At the HSE level, C-site B (site 4 of 4) in trigonal VSi3C4 (P3m1, No. 156) (1 of 16 replaced) shows a net spin moment of the cell of 3.041 μB and a largest spin moment on one atom of 0.808 μB.

At the SevenNet-l3i5 (machine-learned potential) level, cubic Al6GaBP8 (F-43m, No. 216) shows a shear modulus (Hill average) of 47.44 GPa, a Young's modulus (Hill average) of 122.0 GPa, a highest zone-centre vibration of the computed cell of 458.6 cm⁻¹, an energy of mixing from Al3GaP4 and Al3BP4 in the P-43m structure of 29.27 meV/atom, a Poisson's ratio (Hill average) of 0.286 and a Vickers hardness (empirical estimate) of 7.164 GPa.

According to GGA-PBEsol, orthorhombic Ni2GeSi (Pmn21, No. 31) has a density of states within about 0.2 eV of the Fermi level of 0.277 states/eV per atom.

According to GGA-PBEsol, the (11-20) surface of WC-type TaC (P-6m2) (7.6 Å film) (remark: doubtful: it includes the strain energy of another functional's geometry) has a surface energy of 2.85 J/m². In experiments on TaC (phase not stated), the mean surface energy is 1.29 J/m² (1373 K).

According to WC, orthorhombic Pb3CdSn2Te4Se2 (Cmmm, No. 65) has a density of states within about 0.4 eV of the Fermi level of 0.128 states/eV per atom.

At the r²SCAN+D3(BJ) level, Hf2ZrS4Se2 (C2/m) shows a theoretical widest gap near the Fermi level of 1.069 eV and a theoretical gap between filled and empty levels of 1.069 eV.

According to GGA-PBE, a (001)-oriented surface of scheelite-type lutetium vanadate (I41/a, No. 88) (film thickness 8.2 Å) has an ionization potential of 7.38 eV.

At the optB86b-vdW level, a (10-10)-oriented surface of trigonal NiCu2Al3 (P-3m1, No. 164) (film thickness 14.3 Å) shows a density of states within about 0.2 eV of the Fermi level of 0.262 states/eV per atom.

According to r²SCAN, neutral Si on the Zr site (site 3 of 3) in trigonal ZrSiC2 (P3m1, No. 156) (pure-element reservoirs, 36-atom supercell) (remark: doubtful: it includes the strain energy of another functional's geometry) has a defect formation energy of 0.09 eV.

At the revTPSS level, Sn2Si4C5Ge (Pm) (remark: doubtful: it includes the strain energy of another functional's geometry) shows an energy of formation of 0.20 eV per atom.

At the PW91 level, a (001)-oriented slab of cobalt metal (thickness: approx. 12 Å) shows a work function of 4.69 eV.

According to GGA-PBE, a (101)-oriented surface of θ-Al2Cu (I4/mcm, No. 140) (film thickness 3.8 Å) has a surface energy of 1.14 J/m².

At the MEAM (force field) level, a (110)-oriented surface of cubic aluminium nitride (Fm-3m, No. 225) (film thickness 5.7 Å) shows a surface energy of 2.68 J/m².

At the vdW-DF2 level, a neutral N vacancy (next to 6 Hf) in HfNbN2 (P-3m1) (32-atom cell, from the pure elements) (remark: doubtful: it includes the strain energy of another functional's geometry) shows a defect formation energy of 3.39 eV.

At the r²SCAN level, neutral Fe on the Mn site in cubic MnFe (Pm-3m, No. 221) (32-atom supercell, Fe-rich conditions) (remark: doubtful) shows a defect formation energy of -0.13 eV.

According to HSE, a neutral vacancy on the Cl sublattice in fluorite-type strontium dichloride (24-atom supercell) has a theoretical widest gap near the Fermi level of 4.705 eV, a theoretical gap between filled and empty levels of 0.996 eV, a net spin moment of the cell of 1 μB and a largest spin moment on one atom of 0.025 μB. Experiment gives undoped SrCl2 (Fm-3m) a band gap of 7.5 eV (Cl K and L2).